Simulation summary

Crystal, Symmetry, System, Functional, Calculated band gap [eV], experiment
Ga3S2Se, C2/m, "two-dimensional crystal, 2L", HSE06@PBE, 2.6, -
Se4SnW, Imma, -, LAK, 0.0, -
AsNa6PS4Se4, P1, -, vdW-DF2, 0.7, -
zinc blende SZn (110), F-43m, film 7.6 angstroms in thickness, GGA-PBEsol, 2.5, "bulk SZn (β, zincblende, F-43m): band gap = 3.84 eV"
HgZnSeTe, P3m1, -, SCAN, 0.0, -
rhombohedral AlBiO3, -, -, HSEsol, 4.0, -
CuLaOTe, P4/nmm, -, GGA-PBEsol, 1.1, band gap = 2.4 eV (indirect)
3R-MoS2, R3m, "two-dimensional crystal, 1-layer slab", PBE+D3(BJ), 1.8, -
Ge2Si (100), Pmn2_1, "film thickness: 7.8 Å, termination: H", HSE, 1.9, -
NiAs-type CrSb, P63/mmc, "(10-10) surface, 13.7 Å film", GGA-PBEsol, 0.0, "bulk CrSb (P63/mmc): band gap = 0 eV (metallic, no gap)"
SeSn3Te2 (10-10), P-3m1, film 3.8 angstroms in thickness, HSE, 0.0, -
SrCdF4, R-3m, "(11-20) surface, 5.9 Å film", HSE06@PBE, 6.0, -